Q: What does r2SCAN+U give for fayalite (iron orthosilicate)?
A: The calculated band gap is 2.5 eV.

Q: What does CAM-B3LYP give for niobium pentaiodide [P-1] (structure from r2SCAN with the rVV10 vdW correction)?
A: The calculated band gap is 3.7 eV.
When NbI5 (phase not stated) is measured, the band gap is 1.0 eV.

Q: What does OFR2 give for AgSe2Tl [P-31m]?
A: The calculated band gap is 0.0 eV.
In the lab, AgSe2Tl (phase not stated) shows a band gap of 0.7 eV.

Q: What does B3LYP give for Cu3KS2 [C2/m] (r2SCAN-optimized structure)?
A: The calculated band gap is 1.9 eV.
Measurements on Cu3KS2 (C2/m) find a band gap of 1.46 eV (powder, UV-vis absorption).

Q: What does r²SCAN give for PRbSe6 [Pca21]?
A: The calculated band gap is 2.1 eV.

Task: estimate the r2SCAN0 result for nickel orthovanadate [Cmce].
Answer: calculated band gap 5.3 eV
Experiment gives it a band gap of 2.29 eV (Kagome staircase, single crystal, 300 K, optical absorption).

Task: estimate the B3LYP result for triclinic copper tungstate.
Answer: calculated band gap 3.6 eV
Experimentally, it has a band gap of 2.25 eV.

Q: What does PBE0 give for chromium hexacarbonyl [Pnma]?
A: The calculated band gap is 5.8 eV.